## Cd8SSe4Te3 (No. 156), (0001) in-plane biaxial strain of +0.5%
PET-OMAD-S (machine-learned potential) results
mean atomic volume: 30.1 Å3/atom

## InAlO3 (No. 221)
r2SCAN results
mean atomic volume: 9.9 Å3/atom

## θ-Al2O3 (C2/m)
rigid-ion Morse (force field) results
mean atomic volume: 8.9 Å3/atom
expt.: volume = 9.37 Å³/atom (diffraction)

## rock-salt ZrN
PBE results
mean atomic volume: 12.1 Å3/atom
expt.: volume = 11.99 Å³/atom (diffraction)

## Au2Ga5 (No. 139), at p = 8 GPa
TPSS results
mean atomic volume: 16.1 Å3/atom

## ZrWMo (Imma), +0.5% biaxial strain in the (001) plane
EAM (force field) results
mean atomic volume: 18.5 Å3/atom

## PbZnTe2 (No. 140)
PBEsol results
mean atomic volume: 27.2 Å3/atom

## h-MgO (No. 194), uniaxial strain ∥ [0001]: +2.25%
MACE-MPA-0 (machine-learned potential) results
mean atomic volume: 11.4 Å3/atom
expt.: unstrained MgO (Fm-3m): volume = 9.34 Å³/atom (diffraction)

## NbC (No. 194)
r2SCAN results
mean atomic volume: 11.4 Å3/atom
expt.: NbC (Fm-3m): volume = 11.16 Å³/atom (diffraction)

## NbW3S7Se (No. 6), (001) in-plane biaxial strain of +2%
GFN1-xTB (tight binding) results
mean atomic volume: 17.6 Å3/atom

## beta-PbF2, (111) in-plane biaxial strain of -3%
PBEsol results
mean atomic volume: 16.6 Å3/atom
expt.: unstrained PbF2 (Fm-3m): volume = 17.46 Å³/atom (diffraction)

## alpha-Sn
PBEsol results
mean atomic volume: 35.0 Å3/atom
expt.: volume = 34.19 Å³/atom (diffraction)